Task: estimate the r²SCAN result for C₃Nb₂Ta₂Ti₂ (space group C2/m) (+0.75% uniaxial strain parallel to [100]).
Answer: average volume per atom 13.7 Å³ per atom

Q: What does PET-OMat-S (machine-learned potential) give for Hf2Mn6B (space group Fm-3m)?
A: The average volume per atom is 13.0 Å³ per atom.

Q: What does r²SCAN give for Pb₃SeTe₅Zn₃ (space group P3m1)?
A: The average volume per atom is 35.1 Å³ per atom.

Task: estimate the HSE06 result for Ag5Sn2 (space group P4/mmm).
Answer: average volume per atom 20.7 Å³ per atom

Task: estimate the r²SCAN result for C4H7BrINTe2 (space group Cc).
Answer: average volume per atom 16.7 Å³ per atom

Task: estimate the r²SCAN result for CuGeP₂ (space group Pmm2).
Answer: average volume per atom 18.5 Å³ per atom

Task: estimate the LDA result for hanawaltite (Cl₂Hg₇O₃) ((001) biaxial strain, ε = -1%) (remark: doubtful: it relaxed to a cell whose proportions differ from the given one's by over 8%).
Answer: average volume per atom 21.0 Å³ per atom
As measured, unstrained Cl2Hg7O3 (Pbcm) has a volume of 22.09 Å³/atom (diffraction).

Task: estimate the r2SCAN+D3(BJ) result for C₇H₈As₂O₂ (space group Cc).
Answer: average volume per atom 10.8 Å³ per atom

Task: estimate the GGA-PBEsol result for Pb₂SSe₄Te₃Zn₆ (space group Fmm2).
Answer: average volume per atom 27.2 Å³ per atom

Q: What does r²SCAN give for MnPb₄Se₂Te₃ (space group I4mm) (remark: not the ground state)?
A: The average volume per atom is 31.1 Å³ per atom.

Task: estimate the GGA-PBEsol result for MoN₄Ti₂Zr (space group R3m) ((0001) biaxial strain, ε = -1%).
Answer: average volume per atom 9.9 Å³ per atom

Task: estimate the GGA-PBEsol result for Al₂O₇Ti₂ (space group C2/c) (at a pressure of 6 GPa).
Answer: average volume per atom 11.2 Å³ per atom